{"compound": "SrRhCoO₆", "space_group": "P312", "system": "neutral oxygen vacancy (V(O)), 27-atom cell, from the pure elements", "method": "r²SCAN", "E_f [eV]": 1.38}
{"compound": "NbVW₂Si₂C₆", "space_group": "Cm", "method": "BEEF-vdW", "remark": "doubtful: it includes the strain energy of another functional's geometry", "ΔE_mix vs. P3m1 NbWSiC₃ and P3m1 VWSiC₃ [meV/atom]": -11.45}
{"compound": "RuPt2Ni2Al5", "space_group": "P4mm", "system": "Sn substituting for Al (site 2 of 5), 20% Sn", "method": "v2-sregTM", "density of states within about 0.4 eV of the Fermi energy [states/eV per atom]": 0.398}
{"compound": "IrCo₂", "space_group": "C2/m", "method": "SevenNet-l3i5 (machine-learned potential)", "remark": "without LO-TO splitting", "highest optical phonon frequency at Γ [1/cm]": 301}
{"compound": "Lu₄B₃C₄", "space_group": "P2/m", "system": "nitrogen dopant on a carbon site (N(C)) (site 2 of 2), 1 in 16", "method": "HSE", "remark": "doubtful: the cells may differ in a second way, such as a distortion that only some of them made, so their differences needn't come from the stated change", "energy of substitution [eV]": -2.30}
{"compound": "SnGeSeTe", "space_group": "R3m", "method": "GGA-PBEsol", "cell volume per atom [Å³/atom]": 26.4}
{"compound": "Ca₃Mg₄", "space_group": "I4/mmm", "system": "(101) face, 11.1 Å film", "method": "OFR2", "WF [eV]": 3.26}
{"compound": "BaRh₂Zn", "space_group": "R3m", "system": "(11-20) face, 4.4 Å film", "method": "rev-vdW-DF2", "density of states within about 0.2 eV of the Fermi energy [states/eV per atom]": 1.081}
{"compound": "IrInO4", "space_group": "P21/c", "system": "(001) surface, 13.1 Å film", "method": "r²SCAN", "calculated bandgap [eV]": 0.00}
{"compound": "A15 V3Pd", "space_group": "Pm-3n", "system": "As substituting for Pd, 25% As", "method": "r²SCAN+SOC", "density of states within about 0.4 eV of the Fermi energy [states/eV per atom]": 0.963}
{"compound": "DyNiSb₂", "space_group": "P4/nmm", "system": "manganese dopant on a nickel site (Mn(Ni)), 25% Mn", "method": "GGA-PBEsol", "a [angstrom]": 4.299, "lattice parameter c [angstrom]": 9.365, "mean dopant-site bond length (CN = 4) [angstrom]": 2.571, "per-atom volume change ΔV/V0 [%]": 1.280}
{"compound": "In2NAs", "space_group": "Pmc21", "system": "neutral In vacancy (site 2 of 2), 32-atom cell, from the pure elements", "method": "WC", "remark": "doubtful: it includes the strain energy of another functional's geometry", "E_f [eV]": 2.95}
{"compound": "Sc₂Rh₃Ga", "space_group": "P-3m1", "system": "(10-10) face, 11.4 Å film", "method": "HSE", "WF [eV]": 3.72}
{"compound": "LaVO₄ (lanthanum vanadate)", "space_group": "I4₁/a", "system": "(001) face, 14.8 Å film", "method": "HISS", "remark": "doubtful: it includes the strain energy of another functional's geometry", "surface energy σ [J/m2]": 0.69}
{"compound": "YbPdPb", "space_group": "P-62m", "system": "yttrium dopant on an ytterbium site (Y(Yb)), 1 in 9", "method": "GGA-PBEsol", "energy of substitution [eV]": -0.31}
{"compound": "Hf₂Ti₂SnS₁₀", "system": "tellurium dopant on a sulfur site (Te(S)) (next to 1 Sn and 2 Ti) in a sheet, 1 in 30", "method": "HISS", "calculated width of the largest electronic gap close to EF [eV]": 1.663, "calculated gap between the highest occupied and lowest unoccupied levels [eV]": 1.663}
{"compound": "tolovkite (IrSbS)", "space_group": "P2₁3", "system": "fluorine dopant on a sulfur site (F(S)), 1 in 8", "method": "HSE", "calculated gap between the highest occupied and lowest unoccupied levels [eV]": 0.000}
{"compound": "Mg₂Sn₂GeO₈", "space_group": "C2/m", "system": "gallium dopant on a tin site (Ga(Sn)), 1 in 4", "method": "AM05", "remark": "doubtful: it includes the strain energy of another functional's geometry", "energy of substitution [eV]": 1.38}
{"compound": "Ag2HfS2Se", "space_group": "C2/m", "method": "HSE", "cell volume per atom [Å³/atom]": 23.2}
{"compound": "VWGeSi3", "space_group": "Amm2", "method": "GGA-PBEsol", "formation energy from the elements [eV/atom]": -0.38}
{"compound": "Ti3InN", "space_group": "C2/m", "method": "r²SCAN-L", "calculated bandgap [eV]": 0.00}
{"compound": "TlHBr₂", "space_group": "I4/mcm", "method": "GGA-PBEsol", "remark": "without LO-TO splitting", "highest optical phonon frequency at Γ [1/cm]": 938}
{"compound": "KTaO3", "space_group": "Pm-3m", "system": "Zn substituting for Ta, 1 in 8", "method": "GGA-PBEsol", "calculated width of the largest electronic gap close to EF [eV]": 1.774, "calculated gap between the highest occupied and lowest unoccupied levels [eV]": 0.000, "measured": "undoped KTaO3 (Pm-3m): band gap 3.6 eV (powder, diffuse reflectance absorption spectroscopy)"}
{"compound": "Ca2Rh", "space_group": "I4/mcm", "system": "(101) surface, 4.6 Å film", "method": "r²SCAN", "WF [eV]": 2.86}
{"compound": "Sr6GeN2", "space_group": "C2/m", "method": "r²SCAN", "density of states within about 0.2 eV of the Fermi energy [states/eV per atom]": 0.515}
{"compound": "Ir2Rh3Co5", "space_group": "P3m1", "system": "Fe substituting for Co (site 3 of 5), 20% Fe", "method": "LDA", "density of states within about 0.4 eV of the Fermi energy [states/eV per atom]": 1.403, "spin polarization near the Fermi level [%]": 2.62, "net μ_spin per cell [μB]": 7.76, "largest atomic spin magnetic moment [μB]": 2.046}
{"compound": "MgPb₃S₄", "space_group": "R-3m", "system": "neutral magnesium on the sulfur site (Mg(S)) (next to 3 Mg and 3 Pb), 32-atom cell", "method": "HSE", "calculated width of the largest electronic gap close to EF [eV]": 0.462, "calculated gap between the highest occupied and lowest unoccupied levels [eV]": 0.000}
{"compound": "MgGa₅", "space_group": "R32", "system": "neutral magnesium vacancy (V(Mg)), 24-atom cell, Ga-rich", "method": "HSE", "remark": "doubtful: it includes the strain energy of another functional's geometry", "E_f [eV]": 0.55}
{"compound": "Al2InGaSe2S2", "space_group": "Cm", "method": "rev-vdW-DF2", "remark": "doubtful: the cell and its end members may not have kept one structure", "ΔE_mix vs. Cm In₃GaSe₂S₂ and Cm Al₃GaSe₂S₂ [meV/atom]": -6.198}
{"compound": "AgBiSnS₄", "space_group": "Imma", "method": "r²SCAN", "a [angstrom]": 7.765, "unit-cell edge length b [angstrom]": 7.942, "lattice parameter c [angstrom]": 11.18}
{"compound": "Mn₈InCo₁₅Si₈", "space_group": "F-43m", "method": "r²SCAN", "density of states within about 0.4 eV of the Fermi energy [states/eV per atom]": 0.286, "spin polarization near the Fermi level [%]": 47.53, "largest atomic spin magnetic moment [μB]": 3.340}
{"compound": "Ru₂Ir₂Co", "space_group": "R3m", "system": "(11-20) face, 8.0 Å film", "method": "MACE-MPA-0 (machine-learned potential)", "surface energy σ [J/m2]": 2.72}